Computed values

monoclinic BeMg3SeTeS2 [Cm, monoclinic] | HSE06+BSE | index of refraction at 589 nm (excitons included) 2.501
tetragonal GeSiO$_4$ [#109], uniaxially strained by +1% along [110] | G0W0+BSE | index of refraction at 589 nm (excitons included) 1.903
columbite-type tin dioxide, biaxially strained by +0.8% in the (001) plane | HSE06+BSE | index of refraction at 589 nm (excitons included) 2.121; vs measured: unstrained SnO2 (rutile, P42/mnm): refractive index = 2 (approximate)
rhombohedral BeZnTe$_2$ [#160] | HSE06+BSE | index of refraction at 589 nm (excitons included) 3.168
Mg3CdO4 [Imm2] | HSE06+BSE | index of refraction at 589 nm (excitons included) 1.924
monoclinic CdZnAl$_3$InO$_8$ [#8] | HSE06+BSE | index of refraction at 589 nm (excitons included) 1.948
α-Ga2O3 [R-3c], +4.5% uniaxial strain along [1-100] | HSE06+BSE | index of refraction at 589 nm (excitons included) 2.031; vs measured: Ga2O3 (R-3c): refractive index = 2.01 (film, 269 nm, at 633 nm, spectroscopic ellipsometry)
monoclinic BaHBr$_2$ [#10] | HSE06+BSE | index of refraction at 589 nm (excitons included) 2.018
trigonal RaP$_2$O$_6$ [#162] | HSE06+BSE | index of refraction at 589 nm (excitons included) 1.859
rutile germanium dioxide | G0W0+BSE | index of refraction at 589 nm (excitons included) 1.932; vs measured: refractive index = 2.05 (tetragonal, rutile)
orthorhombic strontium hafnate [#74], lattice fixed to that of SrPtO$_3$ | G0W0+BSE | index of refraction at 589 nm (excitons included) 2.102
monoclinic CuAgB$_2$S$_2$Se$_2$ [#5], biaxially strained by -1.6% in the (010) plane | HSE06+BSE | index of refraction at 589 nm (excitons included) 3.079
orthorhombic CN [#58], uniaxially strained by -1% along [010] | HSE06+BSE | index of refraction at 589 nm (excitons included) 2.273; vs measured: CN (Pbca): refractive index = 1.462 (film, at 670 nm, 100 K, two-laser interferometry)
CaSnO3 [R-3], -3% uniaxial strain along [11-20] | HSE06+BSE | index of refraction at 589 nm (excitons included) 2.004
2H-aluminum nitride | HSE06+BSE | index of refraction at 589 nm (excitons included) 2.265; vs measured: refractive index = 2.15 (wurtzite, 300 K, infrared)
trigonal Al$_5$BN$_6$ [#157], uniaxially strained by +3% along [0001] | HSE06+BSE | index of refraction at 589 nm (excitons included) 2.175
magnesium aluminate spinel, uniaxially strained by +1.6% along [110] | HSE06+BSE | index of refraction at 589 nm (excitons included) 1.779; vs measured: unstrained MgAl2O4 (cubic spinel, Fd-3m): refractive index = 1.72 (ceramic)
trigonal Mg$_2$ZnO$_3$ [#156], at p = 3 GPa | HSE06+BSE | index of refraction at 589 nm (excitons included) 1.874
BeZnS2 [P-4m2] | HSE06+BSE | index of refraction at 589 nm (excitons included) 2.561
hexagonal CsLuO$_2$ [#194], lattice fixed to that of RbLuO$_2$ | HSE06+BSE | index of refraction at 589 nm (excitons included) 2.069
tetragonal GaAlN$_2$ [#115], +1.6% biaxial strain parallel to (001), zero out-of-plane strain | G0W0+BSE | index of refraction at 589 nm (excitons included) 2.338
ordered In0.5Ga0.5AlO3 [R-3], +1% uniaxial strain along [0001], other dimensions held | HSE06+BSE | index of refraction at 589 nm (excitons included) 1.958
chalcopyrite BeSiN2 [I-42d], -0.75% biaxial strain in the (100) plane | HSE06+BSE | index of refraction at 589 nm (excitons included) 2.174
monoclinic CsRbLi$_4$Cl$_6$ [#12] | HSE06+BSE | index of refraction at 589 nm (excitons included) 1.810
rhombohedral MgZnO$_2$ [#160], biaxially strained by +2.4% in the (10$\bar{1}$0) plane | G0W0+BSE | index of refraction at 589 nm (excitons included) 1.975
trigonal GaAl$_2$N$_3$ [#164], at p = 8 GPa | HSE06+BSE | index of refraction at 589 nm (excitons included) 2.411; vs measured: GaAl2N3 (alloy, P63mc): refractive index = 2.176 (film, in the basal plane, prism coupling at 632.8 nm)
cubic Sr$_6$HfO$_8$ [#225] | HSE06+BSE | index of refraction at 589 nm (excitons included) 1.910
beta-TaNO [#14] | HSE06+BSE | index of refraction at 589 nm (excitons included) 2.951
orthorhombic tin monoxide [#31], biaxially strained by +2% in the (001) plane | HSE06+BSE | index of refraction at 589 nm (excitons included) 3.065; vs measured: unstrained SnO (P4/nmm): refractive index = 2.78 (at 589 nm)
monoclinic Cd$_2$HfO$_4$ [#12], biaxially strained by +2.25% in the (001) plane | HSE06+BSE | index of refraction at 589 nm (excitons included) 2.210
cubic krypton [#223], at p = 6 GPa | HSE06+BSE | index of refraction at 589 nm (excitons included) 1.711; vs measured: Kr (solid, Fm-3m) at ambient pressure: refractive index = 1.367 (at 589 nm, 67 K)
AlBN2 [R3m], at 1.5 GPa | HSE06+BSE | index of refraction at 589 nm (excitons included) 2.233